First-principles data

DFT-PBEsol gives ordered LiIn0.5Ga0.5S1.5Se0.5 (space group #1) an effective mass of electrons of 0.28 mₑ.
WC predicts that Cs2Li2SSe (space group P4mm) has a volume per atom of 26.7 Å3/atom.
DFT-r2SCAN gives ordered LiIn0.5Ga0.5Se2 (space group #121) (remark: without LO-TO splitting) a highest-frequency Γ mode without LO–TO splitting of 355 cm-1.
DFT-PBEsol gives Zr2O (space group P-3m1) a bulk modulus B0 of 174 GPa.
DFT (LDA) predicts that Nb2TiSi6 (space group #21) (remark: doubtful: it includes the strain energy of another functional's geometry) has an enthalpy of formation of -0.66 eV atom⁻¹.
SCAN0 predicts that ordered YSc0.5In0.5N2 (space group #99) (-2% biaxial strain in the (001) plane) has a calculated band gap of 2.45 eV.
DFT-PBEsol predicts that ordered CsNa0.5Li0.5Te0.25Se0.75 (space group #42) (at 6 GPa) has a volume per atom of 26.4 Å3/atom.
DFT-HSE06 gives AgMg2InO4 (space group I-42m) a calculated band gap of 1.98 eV.
DFT-r2SCAN gives ordered CaZr0.5Ti0.5O3 (space group #12) a mean bond length between the Ca site and its 5 nearest neighbours of 2.407 Å.
PBEsol+DMFT gives RhZrZn (space group #129) a max. long-lived d moment (PM state) of 0.035 μB, a largest instantaneous d-shell moment m_inst of 1.146 μB and a ratio of the quasiparticle effective mass to the band mass of 1.035.
DFT (LDA) predicts that NbS (niobium monosulfide) (space group #187) has a volume per atom of 14.9 Å3/atom. In experiments on it, the volume is 15.55 Å³/atom (diffraction).
DFT-HSE06 gives Pd2Nb (space group #71) (at 2 GPa) a volume per atom of 15.3 Å3/atom.